S2 Sc6 Te3 (space group C2, #5) | r2SCAN+SOC | atomic volume: 23.5 Å3/atom
Al1 Au2 Zr1 (space group P63/mmc, #194) | PET-OMat-S (machine-learned potential) | atomic volume: 18.8 Å3/atom
ordered Sn0.25Ge0.75 (space group R3m, #160) | LDA | atomic volume: 25.6 Å3/atom
Ho1 Na1 S2 (space group R-3m, #166) | r2SCAN (remark: not the ground state) | atomic volume: 22.4 Å3/atom [experiment: volume = 22.39 Å³/atom (293 K, diffraction)]
C40 TiSi2 | HSE06 | atomic volume: 13.9 Å3/atom [experiment: TiSi2 (Fddd): volume = 14.14 Å³/atom (diffraction)]
HfZr3S6 (space group C2/m) | PBEsol | atomic volume: 19.5 Å3/atom
Ga2 Ge1 O5 (space group Cmcm, #63) | SevenNet-l3i5 (machine-learned potential) | atomic volume: 11.2 Å3/atom
ordered Ge0.125Si0.875 (space group C2/m, #12) | GFN1-xTB (tight binding) (remark: doubtful) | atomic volume: 23.4 Å3/atom
In3 Ni2 Sn1 (space group Pn-3m, #224) | PBEsol | atomic volume: 19.2 Å3/atom
O4 Pb2 V1 (space group I4/mmm, #139) | PBEsol | atomic volume: 13.3 Å3/atom
Rh3 Ti1 (space group P63/mmc, #194) | r2SCAN | atomic volume: 14.0 Å3/atom [experiment: Rh3 Ti1 (Pm-3m): volume = 13.96 Å³/atom (diffraction)]
CsCd2BO3Cl2 (space group R32) | r2SCAN | atomic volume: 27.1 Å3/atom
NiAu6Cu5 (space group Immm) | PET-OMat-S (machine-learned potential) | atomic volume: 14.8 Å3/atom
ordered Mg0.5Zn0.5La2Ag (space group C2/m, #12) | PBEsol | atomic volume: 26.9 Å3/atom
Hf2Ti3Ge4 (space group P21/c) | PBEsol | atomic volume: 16.4 Å3/atom
SnAs2Te4 (space group C2/m) | rev-vdW-DF2 | atomic volume: 29.2 Å3/atom